First-principles data

compound; system; expt.; theory; remark; highest-frequency Γ mode without LO–TO splitting [cm⁻¹]
zinc blende aluminium arsenide; +4.5% uniaxial strain along [001]; unstrained AlAs (zinc blende, F-43m): highest zone-centre phonon 363 cm⁻¹ (Raman); GFN1-xTB (tight binding); without LO-TO splitting; 331